First-principles data

Task: estimate the DFT (PBEsol) result for SnGe2SiO8 (C2).
Answer: volume 15.3 Å³ per atom

Task: estimate the DFT (PBEsol) result for SiGe (P3m1).
Answer: electron effective mass 0.27 electron masses

Q: What does r2SCAN meta-GGA give for Fe (I4/mmm) (biaxially strained by -0.5% in the (001) plane)?
A: The volume is 11.3 Å³ per atom.
Experimentally, unstrained Fe (Im-3m) has a volume of 11.70 Å³/atom (8 K, diffraction).

Q: What does PBE+D3(BJ) give for LuNbSe4 (P-6m2) (-1% biaxial strain in the (0001) plane)?
A: The volume is 23.0 Å³ per atom.

Task: estimate the PET-OMat-S+D3(BJ) (machine-learned potential) result for In4Se3S (P3m1).
Answer: bulk modulus 28 GPa

Task: estimate the DFT (PBEsol) result for Pb3SiS (P3m1) (under 2 GPa).
Answer: density 8.788 g/cm³ and mean distance to the nearest neighbour 2.802 Å

Q: What does DFT (PBE) give for Ta2Te5 (I4/mmm)?
A: The formation energy is 0.19 eV per atom.

Task: estimate the DFT (PBEsol) result for W3MoS8 (P-6m2) (remark: doubtful).
Answer: electron effective mass 0.66 electron masses

Task: estimate the PET-OMAD-S (machine-learned potential) result for Ta5MoN6 (Pmm2).
Answer: bulk modulus 322 GPa

Task: estimate the PBE+D3(BJ) result for In2PAs (Pm) (56% unlike-species pairs, Pm ordering) (remark: doubtful: it includes the strain energy of another functional's geometry).
Answer: formation energy -0.16 eV per atom

Task: estimate the revPBE result for Sr2HfZrO6 (P4/mmm) (on the lattice of Ba2HfZrO6).
Answer: theoretical smallest direct gap 3.784 eV

Q: What does DFT (PBEsol) give for Fe2Co6NiSi3 (I4/mmm) (+2% axial strain in the [100] direction)?
A: The magnetic moment is 1.00 μB per atom.

Task: estimate the PBE+U result for BiMnO2F2 (C2/c).
Answer: theoretical gap between filled and empty bands at the mesh's k-points, which can be wider than the band gap (0 if under 0.1 eV) 1.03 eV

Q: What does PW91 give for orthorhombic CrVO4?
A: The largest spin moment on one atom is 2.913 μB.
When CrVO4 (Cmcm) is measured, the ordered moment is 2.1 μB (CrVO4 type, for Cr, neutron diffraction).

Task: estimate the r2SCAN meta-GGA result for Li2VCrO4 (C2/m).
Answer: magnetic moment 0.00 μB per atom

Q: What does PBE+D3(BJ) give for Sn2CdO3 (Cmm2)?
A: The density of states within about 0.4 eV of the Fermi level is 0.083 states/eV per atom.

Task: estimate the DFT (PBE) result for NbSi3C2Ge2 (Cmm2).
Answer: formation energy 0.28 eV per atom

Task: estimate the DFT (PBE) result for Co2PtNi5 (P4/mmm) (remark: doubtful: it includes the strain energy of another functional's geometry).
Answer: formation energy 0.00 eV per atom

Task: estimate the PBE0 result for ZnTe (F-43m) (+1.6% uniaxial strain along [001]).
Answer: theoretical smallest direct gap 2.437 eV
Experimentally, unstrained ZnTe (F-43m) has a band gap of 2.26 eV.

Task: estimate the r2SCAN meta-GGA result for SnGeTe2 (P4/mmm).
Answer: lattice constant a 4.371 Å, lattice constant c 6.180 Å, density 6.279 g/cm³, mean distance to the nearest neighbour 3.090 Å, shortest distance from Te to its first shell of neighbours 3.090 Å and longest distance from Te to its first shell of neighbours 3.091 Å

Task: estimate the non-SCC DFTB (tight binding) result for C (Fd-3m) (-1% uniaxial strain along [001]).
Answer: energy relative to the unstrained cell 1.910 meV/atom and uniaxial stress, positive in tension -10.78 GPa

Q: What does r2SCAN meta-GGA give for a 2D form of MoS2?
A: The electron affinity is 4.45 eV.

Task: estimate the DFT (PBE) result for NiAs-type PtSn.
Answer: volume 20.9 Å³ per atom
Experimentally, it has a volume of 19.91 Å³/atom (diffraction).

Q: What does HSE06 hybrid DFT give for LaBiCr2O6 (R3) (under 5 GPa)?
A: The theoretical smallest direct gap is 3.659 eV and the largest spin moment on one atom is 2.802 μB.

Task: estimate the rSCAN result for Ga2Al2P3As (Pm) (biaxially strained by +3.6% in the (100) plane).
Answer: theoretical smallest direct gap 1.223 eV

Q: What does GW (G0W0 from PBE) give for HfSnS4 (P-3m1) (under biaxial strain of +1.6% in the (0001) plane, other dimensions fixed)?
A: The theoretical band gap is 1.85 eV.

Task: estimate the DFT (PBEsol) result for Sr2ZrTiO6 (I4/m).
Answer: lattice constant a 5.605 Å, lattice constant c 8.071 Å, density 5.374 g/cm³ and mean distance to the nearest neighbour 2.094 Å

Q: What does MACE-MPA-0 (machine-learned potential) give for B20 NiSi?
A: The shear modulus (Hill average) is 65.34 GPa, the Young's modulus (Hill average) is 175.7 GPa, the elastic constant C11 is 271.4 GPa, the elastic constant C12 is 146.9 GPa, the elastic constant C44 is 67.48 GPa and the Poisson's ratio (Hill average) is 0.345.
When NiSi (Pnma) is measured, the Young's modulus is 132 GPa (average for polycrystalline thin film).

Q: What does DFT-LDA give for Ge2Al2S5 (P-3m1)?
A: The lowest optical phonon at the zone centre (negative if imaginary) is -48.59 cm⁻¹.

Task: estimate the DFT (PBEsol) result for Li4Rh2ZnPb (R3m).
Answer: volume 14.4 Å³ per atom

Task: estimate the r2SCAN meta-GGA result for Ba2Sb2O5 (P2_1/c) (biaxially strained by +2% in the (001) plane).
Answer: theoretical band gap 2.04 eV

Q: What does PBE0@PBE give for GaAl3O6 (R-3)?
A: The theoretical smallest direct gap is 7.089 eV.
When GaAl3O6 (alloy, R-3c) is measured, the band gap is 7.88 eV (film, XPS energy-loss onset).